{"compound": "BeS5TeZn5", "space_group": "No. 156", "method": "MACE-MPA-0 (machine-learned potential)", "elastic stiffness constant C44 [GPa]": 25.80, "ν_VRH": 0.299, "polycrystalline longitudinal elastic wave velocity v_l [km/s]": 5.089, "shear sound speed (polycrystalline) [km/s]": 2.725, "elastic Debye temperature θ_D [K]": 330.5}
{"compound": "N8Si3Zr3", "space_group": "No. 174", "method": "MACE-MPA-0 (machine-learned potential)", "elastic stiffness constant C44 [GPa]": 19.71, "ν_VRH": 0.434}
{"compound": "ordered YSc0.5In0.5N2", "space_group": "No. 160", "method": "PET-OMat-S (machine-learned potential)", "elastic stiffness constant C44 [GPa]": 80.50}
{"compound": "Pb3Si3N8", "space_group": "R-3m", "method": "PET-MAD-S 1.6 (machine-learned potential)", "elastic stiffness constant C44 [GPa]": 102.2, "ν_VRH": 0.254, "polycrystalline longitudinal elastic wave velocity v_l [km/s]": 6.457, "shear sound speed (polycrystalline) [km/s]": 3.710, "elastic Debye temperature θ_D [K]": 540.5}
{"compound": "BeCd2SSe2", "space_group": "No. 119", "method": "SevenNet-l3i5 (machine-learned potential)", "elastic stiffness constant C44 [GPa]": 23.88, "ν_VRH": 0.344, "polycrystalline longitudinal elastic wave velocity v_l [km/s]": 4.082, "shear sound speed (polycrystalline) [km/s]": 1.991, "elastic Debye temperature θ_D [K]": 230.2}
{"compound": "HfTa2C3", "space_group": "P-3m1", "method": "SevenNet-0 (machine-learned potential)", "elastic stiffness constant C44 [GPa]": 176.7}
{"compound": "Cr", "space_group": "No. 229", "method": "DFT (PBEsol)", "elastic stiffness constant C44 [GPa]": 102.6, "ν_VRH": 0.301, "polycrystalline longitudinal elastic wave velocity v_l [km/s]": 7.689, "shear sound speed (polycrystalline) [km/s]": 4.101, "elastic Debye temperature θ_D [K]": 611.2, "measured": "C44 = 100.8 GPa (single crystal, 300 K), Poisson's ratio = 0.21 (polycrystal, 295 K), longitudinal speed of sound = 6.608 km/s (polycrystal, 293 K), transverse speed of sound = 4.03 km/s (polycrystal, 293 K), Debye temperature = 630 K (bcc)"}
{"compound": "Li2O6SbTa", "space_group": "No. 146", "method": "MACE-MPA-0 (machine-learned potential)", "elastic stiffness constant C44 [GPa]": 109.5, "ν_VRH": 0.199, "polycrystalline longitudinal elastic wave velocity v_l [km/s]": 6.252, "shear sound speed (polycrystalline) [km/s]": 3.833, "elastic Debye temperature θ_D [K]": 569.3}
{"compound": "AsClMg2", "space_group": "No. 156", "method": "MACE-MPA-0+D3(BJ) (machine-learned potential)", "elastic stiffness constant C44 [GPa]": 9.47}
{"compound": "rock-salt ZrN", "space_group": "Fm-3m", "method": "DFT (PBE)", "elastic stiffness constant C44 [GPa]": 123.0, "ν_VRH": 0.245, "polycrystalline longitudinal elastic wave velocity v_l [km/s]": 7.955, "shear sound speed (polycrystalline) [km/s]": 4.623, "elastic Debye temperature θ_D [K]": 666.2, "measured": "C44 = 138 GPa (295 K, neutron scattering), Poisson's ratio = 0.25, Debye temperature = 515 K (calorimetric)"}
{"compound": "GaAl6As5Sb2", "space_group": "R3m", "method": "PET-OMat-S (machine-learned potential)", "elastic stiffness constant C44 [GPa]": 31.35, "ν_VRH": 0.251, "empirically predicted hardness H_V [GPa]": 5.293, "polycrystalline longitudinal elastic wave velocity v_l [km/s]": 5.156, "shear sound speed (polycrystalline) [km/s]": 2.973, "elastic Debye temperature θ_D [K]": 334.3}
{"compound": "CdMn3Te4", "space_group": "No. 164", "method": "SevenNet-0 (machine-learned potential)", "remark": "not the ground state", "elastic stiffness constant C44 [GPa]": 3.54}